{"formula": "MgPdCuO4", "sg": "#74", "case": "neutral antisite magnesium on the palladium sublattice (Mg_Pd), 28-atom simulation cell", "xc": "vdW-DF", "remark": "doubtful: the run may have ended in a false, metastable or unconverged electronic or spin state", "total spin moment per cell [μB]": 0.008, "largest local spin magnetic moment μ_spin [μB]": 0.002}
{"formula": "AgIn2SbTe2", "sg": "#36", "xc": "PET-MAD-S 1.6+D3(BJ) (machine-learned potential)", "Hill-averaged shear modulus GH [GPa]": 11.94, "VRH-averaged elastic modulus E [GPa]": 32.15, "νH": 0.347, "polycrystalline P-wave velocity [km s⁻¹]": 2.961, "aggregate shear-wave velocity VS [km s⁻¹]": 1.433, "Debye temperature from elastic constants [K]": 148.0}
{"formula": "Y3PdAl5", "sg": "#157", "case": "neutral antisite yttrium on the aluminum sublattice (Y_Al) (9-fold site), 27-atom simulation cell", "xc": "PBEsol", "electronic density of states near the Fermi level (within about 0.4 eV) [states/eV per atom]": 0.473}
{"formula": "CeTeCl", "sg": "#129", "case": "(100) face, 6.6 Å thick layer", "xc": "PBEsol+SOC", "theoretical energy band gap [eV]": 0.00}
{"formula": "K2Mo3As3", "sg": "#187", "case": "germanium-on-arsenic substitution (Ge_As) (site 1 of 2), on 1 of 12 sublattice sites", "xc": "PBEsol", "electronic density of states near the Fermi level (within about 0.4 eV) [states/eV per atom]": 0.542}
{"formula": "RuRh5Pd2", "sg": "#139", "case": "neutral antisite rhodium on the palladium sublattice (Rh_Pd), 32-atom simulation cell", "xc": "r2SCAN", "average nearest-neighbor outward relaxation at the defect site [Å]": -0.019, "maximum atomic displacement in the host lattice [Å]": 0.021}
{"formula": "Bi2Ge3O9", "sg": "P63/m", "case": "Mn substituting for Bi, 1 in 4", "xc": "HSE06", "unit cell dimension c [Å]": 9.970, "⟨dNN⟩ (dopant site, 3-fold coordination) [Å]": 1.862, "lattice volume change on a per-atom basis [%]": -0.474}
{"formula": "Na2Li2NpO5", "sg": "#8", "xc": "LDA+U", "largest local spin magnetic moment μ_spin [μB]": 0.968}
{"formula": "Zn3Ga2Si3N8", "sg": "#35", "case": "antimony-on-zinc substitution (Sb_Zn) (4-fold site), on 1 of 6 sublattice sites", "xc": "B3PW91", "remark": "doubtful: the moment doesn't fit the electron count, so bands are partly filled on this k-mesh", "theoretical max. energy gap near EF [eV]": 0.284, "theoretical occupied-unoccupied gap [eV]": 0.000, "total spin moment per cell [μB]": 0.500, "largest local spin magnetic moment μ_spin [μB]": 0.226}
{"formula": "wolframite-type NiMoO4", "case": "gold-on-nickel substitution (Au_Ni), on 1 of 4 sublattice sites", "experimental value": "undoped NiMoO4 (P2/c): band gap 1.7 eV (polycrystal, 295 K, optical reflectance edge)", "xc": "r2SCAN+rVV10", "remark": "not the ground state", "theoretical max. energy gap near EF [eV]": 0.321, "theoretical occupied-unoccupied gap [eV]": 0.000}
{"formula": "CeNi2Si2", "sg": "#139", "case": "neutral cerium vacancy (V_Ce), 25-atom simulation cell", "xc": "PBEsol", "electronic density of states near the Fermi level (within about 0.4 eV) [states/eV per atom]": 1.683}
{"formula": "Mg6SiO8", "sg": "#225", "xc": "HSE06", "theoretical max. energy gap near EF [eV]": 6.857, "theoretical occupied-unoccupied gap [eV]": 6.857}
{"formula": "PtNi3", "sg": "#12", "case": "(010) face, 7.8 Å thick layer", "xc": "mBEEF", "workfunction [eV]": 4.44}
{"formula": "Ba2CP2Br2", "sg": "C2/m", "xc": "PBEsol", "aggregate shear-wave velocity VS [km s⁻¹]": 1.319, "Debye temperature from elastic constants [K]": 140.1}
{"formula": "MgZr2", "sg": "#12", "case": "(10-11) face, 8.2 Å thick layer", "xc": "r2SCAN+SOC", "remark": "doubtful: it includes the strain energy of another functional's geometry", "surface energy σ [J m-2]": 1.47}
{"formula": "Sr2Cu2CoO2S2", "sg": "#139", "case": "(100) face, 7.6 Å thick layer", "xc": "HSE06", "remark": "doubtful", "theoretical energy band gap [eV]": 1.13}
{"formula": "SiS2", "sg": "#14", "case": "germanium-on-silicon substitution (Ge_Si), on 1 of 12 sublattice sites", "xc": "r2SCAN+D3(BJ)", "cell length a [Å]": 6.192, "length of lattice vector b [Å]": 7.825, "unit cell dimension c [Å]": 5.853, "⟨dNN⟩ (dopant site, 4-fold coordination) [Å]": 2.221, "lattice volume change on a per-atom basis [%]": 0.558}
{"formula": "La3Al2", "sg": "#127", "xc": "PBEsol", "electronic density of states near the Fermi level (within about 0.4 eV) [states/eV per atom]": 1.314}
{"formula": "FePd3", "sg": "#139", "xc": "MEAM (force field)", "remark": "without LO-TO splitting", "highest phonon wavenumber at q = 0 (without LO–TO splitting) [cm-1]": 195}
{"formula": "Ti6CoSe2", "sg": "#157", "case": "neutral titanium vacancy (V_Ti) (11-fold site), vs. pure elements, 27 atoms/cell", "xc": "HSE06", "remark": "doubtful: it includes the strain energy of another functional's geometry", "ΔEf [eV]": 1.95}
{"formula": "Nb8As3P5", "sg": "#35", "case": "neutral phosphorus vacancy (V_P) (site 2 of 3), vs. pure elements, 32 atoms/cell", "xc": "PET-MAD-S 1.6 (machine-learned potential)", "ΔEf [eV]": 4.16}
{"formula": "Pt6Te7I", "sg": "Cm", "case": "close pair", "xc": "HSE06", "electronic density of states near the Fermi level (within about 0.4 eV) [states/eV per atom]": 0.265}
{"formula": "Fe4Co3Pd", "sg": "#141", "xc": "PET-OMat-S (machine-learned potential)", "elastic tensor component C44 [GPa]": 102.9, "νH": 0.398, "polycrystalline P-wave velocity [km s⁻¹]": 5.027, "aggregate shear-wave velocity VS [km s⁻¹]": 2.069, "Debye temperature from elastic constants [K]": 303.1}
{"formula": "Ba2LaRuO6", "sg": "#148", "case": "rubidium-on-barium substitution (Rb_Ba), on 1 of 6 sublattice sites", "xc": "HSE06", "remark": "not the ground state; doubtful: it includes the strain energy of another functional's geometry", "ΔE_sub [eV]": 4.59}